First-principles data

Within r2SCAN, B2 RuHf is found to have a lattice constant a of 3.226 Å, a crystallographic density D_x of 13.83 g cm⁻³, an average nearest-neighbour interatomic distance of 2.794 Å and a mean Hf–neighbor distance (8 nearest neighbors) of 2.794 Å. In experiments on it, a = 3.233 Å (diffraction).